First-principles data

SbB7N8 (Pmm2), fixed AlB7N8 cell by LDA => DOS within ~0.4 eV of EF 0.168 states/eV per atom
CrGeTe2 (Pnnm), +0.8% equibiaxial strain in (001) by PET-OMat-S (machine-learned potential) => energy relative to the unstrained structure 0.679 meV/atom, mean in-plane stress σ∥ (positive = tensile) 0.549 GPa
MgTiO3 (R-3), fixed MgSiO3 cell by GGA-PBEsol => mean nearest-neighbour distance 1.827 Å, average Ti-site bond length (6 nearest neighbors) 1.911 Å
V3CrO8 (Cmmm) by optB86b-vdW (remark: doubtful: it includes the strain energy of another functional's geometry) => E_f -2.49 eV/atom
MoNbS2Se2 (P3m1), fixed MoReS2Se2 cell by r²SCAN => DOS within ~0.2 eV of EF 0.444 states/eV per atom
CaPbSn2O6 (P4mm) by SevenNet-l3i5 (machine-learned potential) => average volume per atom 14.0 Å3/atom
Y2HfTiO7 (Cm) by SevenNet-l3i5+D3(BJ) (machine-learned potential) (remark: without LO-TO splitting) => highest optical phonon frequency at Γ 857 cm-1
CaTiMn4Si4 (C2/m) by GGA-PBEsol => E_f -0.44 eV/atom
LiAuS2 (C2/c) by GGA-PBE => mh* (harmonic average over directions) 2.091 m0
ordered Mg0.75Zn0.25S (Pm-3m), (001) biaxial strain, ε∥ = -2.25%, ε⊥ = 0 by GGA-PBEsol => energy relative to the unstrained structure 12.52 meV/atom, mean in-plane stress σ∥ (positive = tensile) -5.223 GPa
L12 Ni3Au by GGA-PBEsol => E_f 0.08 eV/atom
GdMn4P12 (Im-3) by PBE+U => E_f -0.48 eV/atom
LiNa2SbI6 (P4/m) by GGA-PBEsol => E_f -0.97 eV/atom
NiCu2Al (F-43m), at 3 GPa by WC => average volume per atom 11.5 Å3/atom
NiSi (P63/mmc) by GGA-PBE => DOS within ~0.2 eV of EF 0.447 states/eV per atom, mean Fermi speed 7.138 10⁵ m/s, total-energy difference E − E_Pnma 97.36 meV/atom
Mg3Zn4O7 (Cm), Cm ordered phase, 48% dissimilar pairs by GGA-PBEsol => E_f -2.00 eV/atom
Pb2TiRuO6 (I4/m) by SevenNet-0 (machine-learned potential) => average volume per atom 12.5 Å3/atom
ordered InSe0.75S0.25 (P-3m1), P-3m1 ordered phase, 17% dissimilar pairs by PET-OMAD-S+D3(BJ) (machine-learned potential) => bulk modulus K 36 GPa
wurtzite SiC by GGA-PBEsol => average volume per atom 10.4 Å3/atom [lab value: volume 10.34 Å³/atom (diffraction)]
Bi7Sb (R3m), uniaxially strained by -2% along [0001] by GGA-PBE => energy relative to the unstrained structure 1.132 meV/atom, uniaxial stress (tension positive) -0.505 GPa
Ru6Ir (P-3m1) by SevenNet-0 (machine-learned potential) => E_f 0.02 eV/atom
ordered W0.5Mo0.5Se2 (P-6m2), -2% equibiaxial strain in (0001) by GFN1-xTB (tight binding) (remark: doubtful: it relaxed to a cell whose proportions differ from the given one's by over 8%) => average volume per atom 18.7 Å3/atom
ordered Na0.75Li0.25Cl (P-43m) by GGA-PBE => density ρ 1.625 g/cm^3, mean nearest-neighbour distance 2.528 Å, lattice parameter a 6.059 Å, average Cl-site bond length (4 nearest neighbors) 2.628 Å
CsRbNaScF6 (P4/nmm) by rev-vdW-DF2 => average volume per atom 16.9 Å3/atom
YIn3Ga2N6 (P3m1) by GGA-PBEsol => CBM effective mass 0.25 m0
GeSSe, sheet, on the lattice of SnSSe by LDA => CBM effective mass 0.33 m0
NbW2MoSe8 (P3m1), (0001) biaxial strain, ε∥ = -3.6%, ε⊥ = 0 by GFN1-xTB (tight binding) => theoretical energy gap 0.00 eV
Ag5InSnSb (Pmm2), -1.5% equibiaxial strain in (001) by PW91 => DOS within ~0.2 eV of EF 0.332 states/eV per atom, energy relative to the unstrained structure 0.973 meV/atom, mean in-plane stress σ∥ (positive = tensile) -0.347 GPa
CoZnO3 (R-3), -1% uniaxial strain along [0001] by GGA-PBEsol => net magnetization 0.20 Bohr magnetons per atom
GaSn (R-3m) by GGA-PBE => E_f 0.07 eV/atom
Ta3Au (Pm-3n), fixed V3Au cell by LDA => DOS within ~0.2 eV of EF 0.929 states/eV per atom
Pt2Si (P63/mmc) by GGA-PBEsol => DOS within ~0.2 eV of EF 0.406 states/eV per atom